Computed values

| Compound | Space group | Case | lab value | Functional | Remark | Result |
|---|---|---|---|---|---|---|
| purple plague (gold dialuminide) | Fm$\bar{3}$m, no. 225 | substitutional molybdenum impurity at the gold site, 6.25% Mo substitution | - | SCAN | - | density of states within about 0.4 eV of the Fermi level 0.364 states/eV per atom |
| GaAl$_4$As$_2$Sb$_3$ (010) surface | Cm, no. 8 | 6.3 Å slab | - | HISS+SOC | - | calculated band gap 0.84 eV |
| Co2NiAl | I-4m2 | (100) surface, 9.1 Å film | - | HSE | - | net moment 0.93 μB/atom |
| Li$_3$BaTa$_4$O$_{12}$ | Im$\bar{3}$, no. 204 | neutral missing lithium atom, simulation box of 40 atoms | - | HSEsol | doubtful: the average over energy may be far from the value at the Fermi level itself, and can even change the other way | density of states within about 0.4 eV of the Fermi level 0.096 states/eV per atom |
| Ag$_2$ZrCl$_6$ (10$\bar{1}$1) surface | R$\bar{3}$, no. 148 | 10.9 Å slab | - | GGA-PBEsol | - | electron affinity 4.44 eV |
| Sc4Ru3In | P4/mmm | - | - | r2SCAN-L | - | density of states within about 0.4 eV of the Fermi level 0.528 states/eV per atom |
| Sr$_2$ZnNAs (010) surface | P2$_1$/m, no. 11 | 6.0 Å slab | - | N12-SX | - | calculated band gap 1.37 eV |
| Sr$_6$In$_2$NF | Fm$\bar{3}$m, no. 225 | substitutional tin impurity at the indium site, sublattice concentration 1/8 | - | PET-OMat-S (machine-learned potential) | - | substitution energy -0.93 eV |
| K$_2$NaRhH$_6$ | P$\bar{3}$m1, no. 164 | neutral potassium interstitial, 30-atom supercell, referenced to the pure elements | - | GGA-PBEsol | - | defect formation energy 1.32 eV |
| Al$_6$P$_2$As$_3$Sb | P3m1, no. 156 | neutral missing aluminum atom (site 5 of 6), 48-atom supercell, referenced to the pure elements | - | MS2 | doubtful: it includes the strain energy of another functional's geometry | defect formation energy 3.79 eV |
| Ag$_2$HfCl$_6$ | P$\bar{3}$1m, no. 162 | - | - | r2SCAN+rVV10 | - | energy of formation -1.50 eV/atom |
| MgLa2Cu2 | P4/mbm | - | volume = 24.86 Å³/atom (diffraction) | SevenNet-0 (machine-learned potential) | - | volume 24.5 Å³/atom |
| IrPd$_3$ | I4/mmm, no. 139 | neutral oxygen at an interstitial site, simulation box of 32 atoms | - | SG4 | - | density of states within about 0.4 eV of the Fermi level 1.383 states/eV per atom |
| TiNi2Al5 | I4/mmm | (100) surface, 3.9 Å film | - | HSE12s | - | calculated band gap 0.00 eV |
| bismuth orthosilicate | I$\bar{4}$3d, no. 220 | substitutional boron impurity at the silicon site, sublattice concentration 1/6 | - | r2SCAN+D3(BJ)-ATM | - | substitution energy 4.20 eV |
| K$_2$SrZn$_2$S$_4$ (010) surface | C2/m, no. 12 | 4.0 Å slab | - | r2SCAN+D3(BJ)-ATM | - | calculated band gap 2.97 eV |
| Cs3AgF4 | Immm | (100) surface, 6.0 Å film | - | HSE | - | mean distance to the nearest neighbour 2.515 Å; distance between the film's outermost nuclei 4.712 Å; shortest distance between two atoms 2.324 Å |
| L12 MgPt$_3$ | - | neutral missing magnesium atom, simulation box of 32 atoms | - | mBEEF | - | density of states within about 0.4 eV of the Fermi level 0.756 states/eV per atom |
| Zr2ZnN | R-3m | Hf substituting for Zr, 1 in 14 | - | GGA-PBEsol | - | substitution energy 0.04 eV |
| MgAgZn | P-6m2 | Li substituting for Zn, 1 in 12 | - | PET-MAD-S 1.6 (machine-learned potential) | - | substitution energy -0.03 eV |
| Mg$_3$Y$_3$Ir$_2$Au | P$\bar{6}$2m, no. 189 | - | - | optB88-vdW | doubtful: it includes the strain energy of another functional's geometry | energy of formation -0.72 eV/atom |
| Sb$_2$SSe$_2$ | R$\bar{3}$m, no. 166 | free-standing 2D crystal, 2-layer | - | rev-vdW-DF2 | - | electron affinity 5.15 eV |
| SrNiF$_6$ (11$\bar{2}$0) surface | R$\bar{3}$m, no. 166 | 7.1 Å slab | - | HSE | - | calculated smallest direct gap 4.232 eV |
| Cd3ZnSeTe3 | Pm | neutral Se-on-Te antisite (next to 3 Cd and 1 Zn), 32-atom cell, from the pure elements | - | HSE | doubtful: it includes the strain energy of another functional's geometry | defect formation energy -0.41 eV |
| GaAl$_4$As$_4$Sb (100) surface | I$\bar{4}$m2, no. 119 | 6.1 Å slab | - | r²SCAN | - | electron affinity 4.93 eV |
| beta-iron disilicide | - | substitutional rhodium impurity at the iron site (site 2 of 2), sublattice concentration 1/8 | - | r²SCAN | - | lattice constant a 9.924 Å; lattice constant b 7.752 Å; lattice constant c 7.811 Å; mean distance from the doped site to its 8 nearest neighbours 2.457 Å; change in volume per atom 2.471 % |
| MnFeAl$_2$ (100) surface | I$\bar{4}$m2, no. 119 | 3.6 Å slab | - | r²SCAN | - | calculated band gap 0.00 eV |
| SrCu$_3$O$_4$ | Cmmm, no. 65 | substitutional silver impurity at the copper site (site 1 of 2), sublattice concentration 1/12 | - | GGA-PBEsol | - | lattice constant a 5.467 Å; lattice constant b 10.94 Å; lattice constant c 3.555 Å; mean distance from the doped site to its 4 nearest neighbours 2.202 Å; change in volume per atom 1.091 % |
| Zn$_4$Se$_2$TeS | Pm, no. 6 | - | - | SevenNet-0+D3(BJ) (machine-learned potential) | - | energy of mixing from Zn2SeTe and Zn2SeS in the R3m structure 18.16 meV/atom |
| HfSn$_2$PtS$_8$ | P3m1, no. 156 | substitutional selenium impurity at the sulfur site (site 6 of 8), sublattice concentration 1/24 | - | HSE | - | calculated widest gap near the Fermi level 1.508 eV; calculated gap between filled and empty levels 1.508 eV |
| PdAl | P2$_1$3, no. 198 | substitutional gold impurity at the palladium site, sublattice concentration 1/16 | - | HSE | - | density of states within about 0.4 eV of the Fermi level 0.174 states/eV per atom |
| LaGa3 | C2/m | (001) surface, 13.9 Å film | - | HSE | - | work function 3.91 eV |